DFT results

Ag1 Li1 O6 Ta2 (Cmmm), same cell size and shape as NaLiTa2O6 by PW91 → calculated minimum direct energy gap 1.603 eV
Al1 B1 Ga1 N3 (P3m1), at 4 gigapascals by DFT (PBEsol) → calculated minimum direct energy gap 3.331 eV
indium(II) sulfide (P6_3/mmc) by HSE06 hybrid DFT → calculated minimum direct energy gap 1.498 eV; vs lab value: InS (orthorhombic, Pnnm): smallest direct gap = 2.58 eV (single crystal, 10 K, optical absorption)
4H-carborundum (P6_3mc), (0001) plane strained biaxially by -2.4% by GW (G₀W₀@PBE) → calculated minimum direct energy gap 4.189 eV; vs lab value: unstrained SiC (cubic, F-43m): smallest direct gap = 6.0 eV (300 K)
YScTa2O8 (C2) by DFT (PBE) → calculated minimum direct energy gap 3.926 eV
magnesium tin nitride (P3m1), at 20 gigapascals by HSE06 hybrid DFT → calculated minimum direct energy gap 1.341 eV; vs lab value: MgSnN2 (alloy, Fm-3m) at ambient pressure: band gap = 2.3 eV
Al1 In3 N6 Sc2 (C2/m) by r2SCAN meta-GGA → calculated minimum direct energy gap 2.865 eV
rock-salt burnt lime by revPBE+D3(BJ) → calculated minimum direct energy gap 4.114 eV; vs lab value: smallest direct gap = 6.88 eV (NaCl structure, 2 K, at X)
Rh2O3(III)-type diindium trioxide, +3% (001) biaxial strain, out-of-plane dimension fixed by DFT (PBE) → calculated minimum direct energy gap 0.495 eV; vs lab value: unstrained In2O3 (cubic bixbyite, Ia-3): band gap = 2.7 eV (single crystal, photoemission)
Y3Au3Sb4 (I-43d), +1.2% biaxial strain in the (001) plane by HSE06@PBE → calculated minimum direct energy gap 1.069 eV
C1 O4 Si1 (C2), at 7.5 gigapascals by DFT (PBEsol) → calculated minimum direct energy gap 4.674 eV
Al1 B1 N2 (R3m) by HSEsol → calculated minimum direct energy gap 5.196 eV